{"compound": "SrPtSn₂", "space_group": "Cmcm", "method": "r²SCAN", "D_calc [g cm⁻³]": 8.204, "nearest-neighbor distance averaged over all atoms [Å]": 2.876, "cell parameter a [Å]": 4.694, "b-axis lattice constant [Å]": 19.40, "unit-cell parameter c [Å]": 4.623, "Pt-site bond length averaged over the 5 nearest neighbours [Å]": 2.693, "measured": "a = 4.626, b = 19.328, c = 4.58 Å (single crystal, X-ray diffraction, on the paper's own axes)"}
{"compound": "MnFe₅Al₄", "space_group": "P4/mmm", "method": "GGA-PBEsol", "remark": "doubtful", "D_calc [g cm⁻³]": 6.505, "nearest-neighbor distance averaged over all atoms [Å]": 2.432, "cell parameter a [Å]": 2.817, "unit-cell parameter c [Å]": 14.23, "mean radius of the first coordination shell around the iron site [Å]": 2.530}
{"compound": "Nb₃MoC₄", "space_group": "R-3m", "method": "r²SCAN", "D_calc [g cm⁻³]": 7.964, "nearest-neighbor distance averaged over all atoms [Å]": 2.219, "cell parameter a [Å]": 3.151, "unit-cell parameter c [Å]": 30.75, "Nb-site bond length averaged over the 6 nearest neighbours [Å]": 2.233}
{"compound": "InAl3PSb3", "space_group": "R3m", "method": "r²SCAN", "D_calc [g cm⁻³]": 4.309, "nearest-neighbor distance averaged over all atoms [Å]": 2.580, "cell parameter a [Å]": 4.325, "unit-cell parameter c [Å]": 42.24, "In-site bond length averaged over the 4 nearest neighbours [Å]": 2.674}
{"compound": "Sn2PbSi5", "space_group": "Cmm2", "method": "r²SCAN", "D_calc [g cm⁻³]": 4.749, "nearest-neighbor distance averaged over all atoms [Å]": 2.489, "cell parameter a [Å]": 8.246, "b-axis lattice constant [Å]": 8.363, "unit-cell parameter c [Å]": 5.932, "Pb-site bond length averaged over the 4 nearest neighbours [Å]": 2.695}
{"compound": "HfSn2", "space_group": "Cmcm", "method": "r²SCAN", "D_calc [g cm⁻³]": 10.16, "nearest-neighbor distance averaged over all atoms [Å]": 2.968, "cell parameter a [Å]": 4.127, "b-axis lattice constant [Å]": 15.69, "unit-cell parameter c [Å]": 4.198, "mean radius of the first coordination shell around the tin site [Å]": 3.007}
{"compound": "WTa5Ag2", "space_group": "P-4m2", "method": "r²SCAN", "D_calc [g cm⁻³]": 15.56, "nearest-neighbor distance averaged over all atoms [Å]": 2.657, "cell parameter a [Å]": 5.196, "unit-cell parameter c [Å]": 5.156, "Ag-site bond length averaged over the 12 nearest neighbours [Å]": 2.898}
{"compound": "InLaGe₂O₇", "space_group": "C2/m", "method": "GGA-PBEsol", "D_calc [g cm⁻³]": 5.563, "nearest-neighbor distance averaged over all atoms [Å]": 1.847, "cell parameter a [Å]": 11.07, "b-axis lattice constant [Å]": 8.883, "unit-cell parameter c [Å]": 7.123, "conventional unit cell angle β [degrees]": 119.4}
{"compound": "InPb₂", "space_group": "I4/mmm", "method": "GGA-PBEsol", "D_calc [g cm⁻³]": 10.20, "nearest-neighbor distance averaged over all atoms [Å]": 3.392, "cell parameter a [Å]": 3.392, "unit-cell parameter c [Å]": 14.98, "Pb-site bond length averaged over the 12 nearest neighbours [Å]": 3.449}
{"compound": "ScCu₂Zn", "space_group": "P4/mmm", "method": "r²SCAN", "D_calc [g cm⁻³]": 6.719, "nearest-neighbor distance averaged over all atoms [Å]": 2.621, "cell parameter a [Å]": 3.097, "unit-cell parameter c [Å]": 6.119, "Sc-site bond length averaged over the 12 nearest neighbours [Å]": 2.884}
{"compound": "La2VNiO6", "space_group": "R-3", "method": "r²SCAN", "remark": "not the ground state", "D_calc [g cm⁻³]": 6.809, "nearest-neighbor distance averaged over all atoms [Å]": 2.037, "cell parameter a [Å]": 5.570, "unit-cell parameter c [Å]": 13.16, "V-site bond length averaged over the 6 nearest neighbours [Å]": 1.930}
{"compound": "MnIr₂Zn", "space_group": "Fm-3m", "method": "GGA-PBEsol", "remark": "not the ground state", "D_calc [g cm⁻³]": 15.82, "nearest-neighbor distance averaged over all atoms [Å]": 2.581, "cell parameter a [Å]": 5.961, "Zn-site bond length averaged over the 8 nearest neighbours [Å]": 2.581}
{"compound": "Y₃PdLi₂", "space_group": "P4/mmm", "method": "r²SCAN", "D_calc [g cm⁻³]": 4.417, "nearest-neighbor distance averaged over all atoms [Å]": 3.121, "cell parameter a [Å]": 3.621, "unit-cell parameter c [Å]": 11.10, "Li-site bond length averaged over the 14 nearest neighbours [Å]": 3.407}
{"compound": "NbW₂MoSe₈", "space_group": "Imm2", "method": "r²SCAN+D3(BJ)", "D_calc [g cm⁻³]": 7.901, "nearest-neighbor distance averaged over all atoms [Å]": 2.538, "cell parameter a [Å]": 3.343, "b-axis lattice constant [Å]": 25.81, "unit-cell parameter c [Å]": 5.789, "Nb-site bond length averaged over the 6 nearest neighbours [Å]": 2.567}
{"compound": "BaCaY₄O₈", "space_group": "F-43m", "method": "HSE", "D_calc [g cm⁻³]": 4.713, "nearest-neighbor distance averaged over all atoms [Å]": 2.294, "cell parameter a [Å]": 9.766, "Ba-site bond length averaged over the 4 nearest neighbours [Å]": 2.467}
{"compound": "BaMgAg₂Nb₂O₈", "space_group": "P-3", "method": "r²SCAN", "D_calc [g cm⁻³]": 5.615, "nearest-neighbor distance averaged over all atoms [Å]": 2.006, "cell parameter a [Å]": 5.681, "unit-cell parameter c [Å]": 7.314, "Nb-site bond length averaged over the 4 nearest neighbours [Å]": 1.856}